Computed values

At the PBEsol level, ThSi2-type YSi2 (I41/amd) shows a compression modulus of 94 GPa. According to PBEsol, orthorhombic AgCNSe (#58) (in the unit cell of AgCNS) has a computed smallest direct gap of 1.950 eV. According to HSE06, monoclinic Sc₂In₂N₃F₃ (#5) has a computed smallest direct gap of 3.173 eV and a median of the optical transition energies of 6.965 eV. According to LDA, C4H4O2 (P-1) (at 2 GPa) (remark: doubtful) has a hole effective mass m_h* harmonically averaged over directions of 2.650 m_e. According to HSE06, trigonal HfNbInC (#164) has a compression modulus of 155 GPa. At the MS-PBEl level, monoclinic BaSrSi₄ (#10) (remark: doubtful: it includes the strain energy of another functional's geometry) shows a heat of formation of -0.32 eV per atom. According to r2SCAN, orthorhombic MnFe₈Pt₂Pd (#38) (remark: not the ground state) has a DOS within ~0.4 eV of E_F of 0.726 states/eV per atom, a spin polarization ratio near the Fermi energy of -64.64 % and a largest local spin magnetic moment μ_spin of 3.856 μB. According to HSE06, orthorhombic Ge₃SeTe₂ (#59) (uniaxially strained by -1.2% along [100]) has a computed energy gap of 0.47 eV. According to PET-OMAD-S+D3(BJ) (machine-learned potential), tetragonal In₄GeBi₂Te (#121) has a compression modulus of 41 GPa. At the PET-OMat-S (machine-learned potential) level, tetragonal Lu₄FeZn₃ (#123) (in the unit cell of Sc₄FeZn₃) shows a Voigt–Reuss–Hill shear modulus of 45.32 GPa, a VRH Young's modulus of 119.8 GPa, an elastic stiffness c11 of 161.6 GPa, an elastic stiffness c12 of 77.20 GPa, an elastic stiffness c13 of 96.60 GPa and an elastic stiffness c33 of 142.6 GPa. According to r2SCAN+D4, rhombohedral Li₃AgAl₄O₈ (#166) has a lowest zone-center optical phonon frequency (negative if imaginary) of -121.6 cm-1, a ⟨ε_∞⟩ of 3.274, a zero-frequency electronic refractive index (directional average) of 1.810 and a n_e − n_o of 0.000. At the r2SCAN+rVV10 level, orthorhombic K₂Ga₂O₂TeS (#25) shows a DOS within ~0.2 eV of E_F of 0.155 states/eV per atom. At the HSE06 level, rhombohedral NaBrF₆ (#166) shows a computed energy gap of 4.89 eV. At the rev-vdW-DF2 level, trigonal In₂ZrCl₆ (#162) (pressurized to 6 GPa) shows a computed smallest direct gap of 1.292 eV. According to HSE06, A15 Cr₃Ru (#223) has a compression modulus of 292 GPa. According to optB88-vdW, monoclinic CdTeSe₂ (#12) (remark: doubtful) has an average Fermi velocity of 4.078 10⁵ m/s. According to r2SCAN+rVV10, rhombohedral InSbS₂ (#160) (biaxially strained by +1.5% in the (0001) plane, cell otherwise fixed) (remark: doubtful) has an electron effective mass of 1.10 m_e. According to rVV10, alpha-CF4 (C2/c) (+1.5% biaxial strain in the (001) plane) has a volume of 12.8 Å³ per atom. When unstrained CF4 (C2/c) is measured, the volume is 13.28 Å³/atom (diffraction). According to HSE06, U2BiN2 (I4/mmm) (+2.4% biaxial strain in the (001) plane, other dimensions held) has a net magnetic moment μ of 0.71 μB per atom. According to r2SCAN, B5PAs3Sb (R3m) has a heat of formation of -0.02 eV per atom. According to PBEsol, monoclinic Zr₂TiWSi₄ (#6) (biaxially strained by +2.25% in the (001) plane, cell otherwise fixed) has a DOS within ~0.2 eV of E_F of 0.605 states/eV per atom, an E_strain of 18.68 meV/atom and a half-trace of the in-plane stress tensor (compression negative) of 8.026 GPa. According to PET-OMat-S (machine-learned potential), tetragonal Sc₅HfAg₄ (#123) has a lowest zone-center optical phonon frequency (negative if imaginary) of 44.71 cm-1. According to PBEsol, wurtzite mercury selenide has a heat of formation of -0.20 eV per atom. Experiment gives HgSe (sphalerite, F-43m) a formation enthalpy of -59.413 kJ/mol (298 K). At the HSE06 level, rhombohedral Zr₂OsCo (#166) (ε_biax = -3% in the (110) plane) (remark: not the ground state) shows a computed energy gap of 0.00 eV.